formula & symmetry & case & functional & remark & highest Γ-point phonon frequency [1/cm] & measured \\
\hline
CaIn2TiO6 & R3 & under 3 GPa pressure & r2SCAN & without LO-TO splitting & 658 & - \\
AgY2ScC & P4/mmm & - & HSE06 & without LO-TO splitting & 446 & - \\
delafossite PtCoO2 & - & +1.5% (10-10) biaxial strain & r2SCAN & without LO-TO splitting & 693 & unstrained PtCoO2 (delafossite, R-3m): highest zone-centre phonon 728 cm⁻¹ (A1g, highest of Raman-active modes only, Raman scattering) \\
gallium arsenide & P4_2/mnm & ε_biax = +3.6% in the (001) plane, all other strains zero & Tersoff (force field) & without LO-TO splitting & 366 & unstrained GaAs (F-43m): highest zone-centre phonon 267.5 cm⁻¹ (zone-centre TO phonon) \\
Cd2ZnTe3 & P3m1 & -0.5% (0001) biaxial strain & r2SCAN & without LO-TO splitting & 179 & - \\
ruthenium monosilicide & Pnma & - & r2SCAN & without LO-TO splitting & 428 & - \\
V3Ni & Pm-3n & - & PBEsol & without LO-TO splitting & 336 & - \\
TiNiSi4 & R-3m & under uniaxial strain of +0.75% in the [11-20] direction & r2SCAN & without LO-TO splitting & 423 & - \\
PbSi3CGe3 & R3m & - & r2SCAN & without LO-TO splitting & 738 & - \\
Rb2LiIrBr6 & P-3m1 & - & PET-OMat-S (machine-learned potential) & without LO-TO splitting & 247 & - \\
K2CdSnS4 & I-42m & under 1.5 GPa pressure & r2SCAN & without LO-TO splitting & 361 & - \\
Ca2PdNiZn & Imm2 & at 20 GPa & PET-MAD-S 1.6 (machine-learned potential) & without LO-TO splitting & 309 & - \\